DFT results

PBEsol+DMFT at 600 K, paramagnetic gives Ca₃CoMnO₆ (space group C2/c) a largest DMFT instantaneous local moment m_inst along the spin quantisation axis of 3.11 μB, a largest screened local moment along one axis from paramagnetic DMFT of 2.93 μB and a DMFT band gap in the paramagnetic phase of 2.4 eV. In experiments on Ca3CoMnO6 (R-3c), the band gap is 1.73 eV (film, UV-visible absorption).